crystal, space group, case, measured, functional, remark, highest-frequency Γ mode without LO–TO splitting [cm⁻¹]
Ba2ZnTe2F2, "P-4m2, No. 115", -, -, SevenNet-0 (machine-learned potential), without LO-TO splitting, 240
anti-CdI2-type Ti2O, P-3m1, +1.5% shear strain between [11-20] and [1-100], -, PET-OMat-S (machine-learned potential), without LO-TO splitting, 499
MnCo4Tl2In, Pmmm, -, -, DFT-HSE06, doubtful: the cell isn't fully relaxed; without LO-TO splitting, 229
CrAlSe3, "Cmc21, No. 36", -, -, r²SCAN+rVV10, without LO-TO splitting, 416
CdHgZn4S6, "P3m1, No. 156", -, -, DFT-HSE06, without LO-TO splitting, 336
epsilon-Ag3Sn, Pmmn, -1.5% uniaxial strain along [010], -, PET-MAD-S 1.6 (machine-learned potential), without LO-TO splitting, 149
A15 Nb3Pt, Pm-3n, -, -, DFT-r2SCAN, without LO-TO splitting, 258
Sn2Si7C, R3m, +1.5% biaxial strain in the (0001) plane, -, DFT-PBEsol, without LO-TO splitting, 715
Ti2Ru2CN, "Imm2, No. 44", -, -, PET-OMAD-S (machine-learned potential), without LO-TO splitting, 664
Pb3Sn2S2Se3, "R3m, No. 160", under biaxial strain of -1% in the (11-20) plane, -, DFT-PBEsol, without LO-TO splitting, 223
Al2B5N6P, "R3m, No. 160", under biaxial strain of +1.5% in the (0001) plane, -, DFT-PBEsol, without LO-TO splitting, 1173
La2AgCuSi2, "P-6m2, No. 187", -, -, PET-OMat-S (machine-learned potential), without LO-TO splitting, 291
WAu5, "Cmmm, No. 65", cell parameters taken from WIr5, -, DFT-PBEsol, without LO-TO splitting, 224
ScPdGaAl4, "P4/mmm, No. 123", -, -, DFT-PBEsol, without LO-TO splitting, 346
SnSeTe, P-3m1, +3% biaxial strain in the (0001) plane, -, DFT (LDA), doubtful: it relaxed to a cell whose proportions differ from the given one's by over 8%; without LO-TO splitting, 174
Cs2Rb2CdP2, "R-3m, No. 166", -, -, DFT-PBEsol, without LO-TO splitting, 341
L12 CoPd3, -, -, -, DFT-PBEsol, without LO-TO splitting, 235
ordered Mg0.5Cd1.5Pd, "P6/mmm, No. 191", -, -, HSEsol, without LO-TO splitting, 248
ordered Zn0.5Hg0.5TiO3, "R3, No. 146", +2.4% axial strain in the [0001] direction, -, DFT-PBEsol, without LO-TO splitting, 673
VIr3, "Pm-3m, No. 221", -1.5% axial strain in the [001] direction, -, SevenNet-l3i5 (machine-learned potential), without LO-TO splitting, 174
Sb2O5, "Fdd2, No. 43", under biaxial strain of -1% in the (001) plane, -, DFT-r2SCAN, without LO-TO splitting, 902
rock salt CdS, -, under biaxial strain of -1% in the (110) plane, "CdS (F-43m): highest zone-centre phonon 246 cm⁻¹ (film, 4.1 nm, 100 K, in situ resonant Raman)", DFT-r2SCAN, without LO-TO splitting, 160
In3AlPSb3, R3m, -, -, DFT-r2SCAN, without LO-TO splitting, 412
ZrPt6Si4, "P-6m2, No. 187", cell parameters taken from ZrNi6Si4, -, DFT-r2SCAN, without LO-TO splitting, 646
CdI2-type NiO2, -, +1.6% axial strain in the [1-100] direction, -, vdW-DF2, doubtful: it relaxed to a cell whose proportions differ from the given one's by over 8%; without LO-TO splitting, 587
ScNi4Au, F-43m, -, -, PET-MAD-S 1.6 (machine-learned potential), without LO-TO splitting, 366
Zr2NiSn, P21/m, -, -, DFT-r2SCAN, without LO-TO splitting, 219
ordered Ba0.5Ca0.5Ga2O4, "Imm2, No. 44", external pressure of 10 GPa, -, DFT-PBEsol, without LO-TO splitting, 795
Ti2Rh4SiGe, Cmmm, -0.75% biaxial strain in the (001) plane, -, DFT-PBEsol, without LO-TO splitting, 358
Ti2CuAl3, "Cmmm, No. 65", -, -, DFT-PBEsol, without LO-TO splitting, 358
ScPt2Sn, "P4/mmm, No. 123", -, -, DFT-PBEsol, without LO-TO splitting, 222
ordered Si0.25Ge0.75O2, "P-4, No. 81", under biaxial strain of +2.4% in the (001) plane, -, DFT-r2SCAN, without LO-TO splitting, 1043